crystal & symmetry & case & method & remark & result & experiment \\
\hline
cubic barium selenide & Fm-3m, No. 225 & at the lattice parameters of BaS & PET-OMat-S+D3(BJ) (machine-learned potential) & - & longitudinal sound velocity v$_{l}$ (polycrystalline) 4.059 km/s; speed of sound (shear waves, polycrystal) 2.129 km/s; elastic-constant Debye temperature T$_{D}$ 221.9 K & - \\
trigonal lithium manganese nitride (Li$_{2}$MnN$_{2}$) & P-3m1, No. 164 & uniaxial strain ∥ [1-100]: -0.75% & DFT (PBEsol) & - & lowest optical phonon frequency at Γ (imaginary shown as negative) 313.7 1/cm & - \\
orthorhombic ordered MoS$_{1.5}$Te$_{0.5}$ & Imm2, No. 44 & under 2 GPa pressure & PBE+D3(BJ) & - & volume per atom 18.5 Å^3/atom & - \\
NbWRu2O8 & P2/m & +0.8% biaxial strain in the (100) plane & DFT (PBE) & - & theoretical energy gap 0.00 eV & - \\
orthorhombic ordered W$_{0.5}$Mo$_{0.5}$Se$_{2}$ & Pmma, No. 51 & (100) in-plane biaxial strain of +2% & HSE06@PBE & - & theoretical minimum vertical band gap 1.638 eV & unstrained W0.5Mo0.5Se2 (alloy, P63/mmc): smallest direct gap = 1.6 eV (80 K, reflectance) \\
Sn2SSe3 & P-6m2 & - & PBE+D3(BJ) & doubtful: it relaxed to a cell whose proportions differ from the given one's by over 8% & enthalpy of formation -0.19 eV/atom & - \\
tetragonal ordered CaTi$_{0.5}$Zr$_{0.5}$O$_{3}$ & P4/mmm, No. 123 & under 4 GPa pressure & PET-OMAD-S+D3(BJ) (machine-learned potential) & - & volume per atom 12.0 Å^3/atom & - \\
Mg2VO4 & Fd-3m & spins alternating (001) planes & DFT (LDA) & - & net spin moment 0.00 μ_B/atom & - \\
rhombohedral GeSc$_{2}$S$_{2}$Te$_{2}$ & R3m, No. 160 & - & r2SCAN+rVV10 & - & theoretical energy gap 0.00 eV & - \\
cubic intermetallic LiY$_{2}$Pt & Fm-3m, No. 225 & - & DFT (PBEsol) & - & volume per atom 21.0 Å^3/atom & - \\
trigonal TaSiC$_{2}$ & P3m1, No. 156 & (0001) in-plane biaxial strain of +1% & DFT (r2SCAN) & - & theoretical energy gap 0.00 eV & - \\
BiAsSeTe2 & R3m & - & DFT (LDA) & - & enthalpy of formation -0.16 eV/atom & - \\